We ran PBEsol on a (010) slab of alpha-AlHO$_{2}$ (t$_{film}$ = 5.7 Å) and found that its electron affinity (EA) is 2.81 eV. We ran PBEsol on a (010) slab of GeN$_{4}$SiSn [P2$_{1}$/m] (t$_{film}$ = 7.8 Å) and found that its electron affinity (EA) is 5.45 eV. We ran PBE on a (11$\bar{2}$0) slab of CdTe$_{2}$Zn [P3m1] (t$_{film}$ = 9.0 Å) and found that its electron affinity (EA) is 3.67 eV. When a (001) slab of calcium oxide (around 14 angstroms thick, outermost calcium swapped out for magnesium) is calculated with rSCAN, the electron affinity (EA) is 2.35 eV. We ran PBEsol on v$_{\mathrm{S}}$[0] in a sheet of tungsten disulfide (36-atom host supercell) and found that its electron affinity (EA) is 4.42 eV. When a (11$\bar{2}$0) slab of AsGaInSb [R3m] (t$_{film}$ = 8.5 Å) is calculated with LDA, the electron affinity (EA) is 4.19 eV. When a free-standing 2D crystal of GeP$_{2}$Si is calculated with PBE, the electron affinity (EA) is 4.02 eV. When a free-standing 2D crystal of alpha-germanium selenide [Pnma] (number of layers: 3) is calculated with r2SCAN, the electron affinity (EA) is 3.60 eV. Experiment gives GeSe (Pnma) an electron affinity of 4.27 eV (ionisation energy less the band gap). When a (010) slab of AsGaIn$_{2}$P$_{2}$ [Imm2] (t$_{film}$ = 6.2 Å) is calculated with PBE+D3(BJ), the electron affinity (EA) is 4.62 eV. When a (11$\bar{2}$0) slab of AsCdClMg [P3m1] (t$_{film}$ = 6.6 Å) is calculated with r2SCAN, the electron affinity (EA) is 4.25 eV. When a sheet of 2H-PbI2 [P-3m1] (3 layers) is calculated with r2SCAN+D3(BJ), the electron affinity (EA) is 3.75 eV. When a free-standing 2D crystal of HfSSe is calculated with PBEsol, the electron affinity (EA) is 5.08 eV. We ran r2SCAN+D3(BJ) on a (10$\bar{1}$0) slab of GaIn$_{5}$N$_{6}$ [P31m] (t$_{film}$ = 15.6 Å) and found that its electron affinity (EA) is 4.80 eV. We ran PBE on a (100) slab of beta-gallium oxide (t$_{film}$ = 12.1 Å) and found that its electron affinity (EA) is 5.05 eV. Experimentally, it has an electron affinity of 4 eV (single crystal, (100) face, photoemission spectroscopy). When the (11-20) surface of CdBe4S3Se2 [R3m] (5.4 Å film) is calculated with r2SCAN+D4, the electron affinity (EA) is 3.49 eV. We ran PBEsol on a (010) slab of Al$_{2}$GaInN$_{4}$ [Cm] (t$_{film}$ = 4.8 Å) and found that its electron affinity (EA) is 4.25 eV. When the (0001) surface of α-quartz BeF2 [P3121] (5.3 Å film) is calculated with r2SCAN, the electron affinity (EA) is 1.85 eV. We ran PBE+D3(BJ) on a free-standing 2D crystal of MoS$_{6}$W$_{2}$ [Cm] (layer count 1) and found that its electron affinity (EA) is 3.89 eV. We ran PBE+D3(BJ) on the (11-20) surface of Ga2NAs [P3m1] (3.6 Å film) and found that its electron affinity (EA) is 3.22 eV. We ran r2SCAN on a (11$\bar{2}$0) slab of CdMgTe$_{2}$ [P3m1] (t$_{film}$ = 9.1 Å) and found that its electron affinity (EA) is 3.38 eV. We ran WC on the (11-20) surface of B2NP [R3m] (8.7 Å film) and found that its electron affinity (EA) is 4.66 eV. We ran PBE+D3(BJ) on the (11-20) surface of BeGeAs2 [R3m] (7.6 Å film) and found that its electron affinity (EA) is 4.70 eV. When a (11$\bar{2}$0) slab of AlGaNP [P3m1] (t$_{film}$ = 8.6 Å) is calculated with HSE06, the electron affinity (EA) is 3.46 eV. When a sheet of TaVO5 [P21/m] (1 layer) is calculated with PBE+D3(BJ), the electron affinity (EA) is 6.72 eV. When a (11$\bar{2}$0) slab of Al$_{4}$As$_{3}$Sb [R3m] (t$_{film}$ = 8.3 Å) is calculated with PBE, the electron affinity (EA) is 4.17 eV. When a free-standing 2D crystal of 4H-tin disulfide [P6$_{3}$mc] (number of layers: 2) is calculated with LDA, the electron affinity (EA) is 5.58 eV. As measured, SnS2 (P-3m1) has an electron affinity of 4.24 eV. When a (11$\bar{2}$0) slab of α-lithium aluminate (t$_{film}$ = 8.5 Å) is calculated with PBE+D3(BJ), the electron affinity (EA) is 2.33 eV. We ran revPBE on the (11-20) surface of MgScAlO4 [R3m] (8.2 Å film) and found that its electron affinity (EA) is 1.55 eV. When a free-standing 2D crystal of beta-gallium telluride (number of layers: 4) is calculated with PBE+D3(BJ), the electron affinity (EA) is 4.22 eV. We ran optB88-vdW on a free-standing 2D crystal of PtSSe (remark: doubtful) and found that its electron affinity (EA) is 5.02 eV. When the (11-20) surface of Ga3AsSb2 [P3m1] (8.6 Å film) is calculated with PBE, the electron affinity (EA) is 3.98 eV. We ran PBE+D3(BJ) on the (110) surface of chalcopyrite AgGaS2 [I-42d] (4.1 Å film) and found that its electron affinity (EA) is 3.88 eV.